Simulation summary

- LaYIr4 [F-43m]: DFT (r2SCAN) mean atomic volume 18.5 Å³ per atom
- ClF5 [I4]: DFT (r2SCAN) mean atomic volume 14.6 Å³ per atom
- triclinic SbSeOF₇ [P1]: r2SCAN+D4 mean atomic volume 14.9 Å³ per atom
- triclinic TaTe₄I [P1̄]: r2SCAN+rVV10 mean atomic volume 32.7 Å³ per atom
- orthorhombic BaNiFeF₇ [Imma]: DFT (PBE) mean atomic volume 16.2 Å³ per atom
- tetragonal Ra₂LaTaO₆ [I4/m]: r2SCANh mean atomic volume 16.7 Å³ per atom
- cubic LiLaMg₂ [Fm3̄m], ISPIN = 1: DFT (r2SCAN) mean atomic volume 26.7 Å³ per atom
- monoclinic ThI₃F [C2/m]: rev-vdW-DF2 mean atomic volume 32.5 Å³ per atom
- LiLa2RhO6 [P21/c]: DFT (r2SCAN) mean atomic volume 12.1 Å³ per atom
- Na2H(OH) [Pnma]: DFT (PBE) mean atomic volume 13.3 Å³ per atom
- triclinic Sb₂(NH₃)NH₃Cl₁₀ [P1]: r2SCAN+D4 mean atomic volume 20.9 Å³ per atom
- Tm2Si2O7 [C2/m]: DFT (r2SCAN) mean atomic volume 12.6 Å³ per atom [measured: volume 12.69 Å³/atom (293 K, diffraction)]
- Sc2Hf5O13 [P1]: DFT (PBE) mean atomic volume 11.5 Å³ per atom
- monoclinic Ba₂Co₂O₅ [C2/c]: r2SCAN+U mean atomic volume 16.2 Å³ per atom
- tetragonal TiBeGe [I4/mmm]: DFT (r2SCAN) mean atomic volume 13.5 Å³ per atom
- monoclinic AgI₂Cl [Cm]: r2SCAN+rVV10 mean atomic volume 31.8 Å³ per atom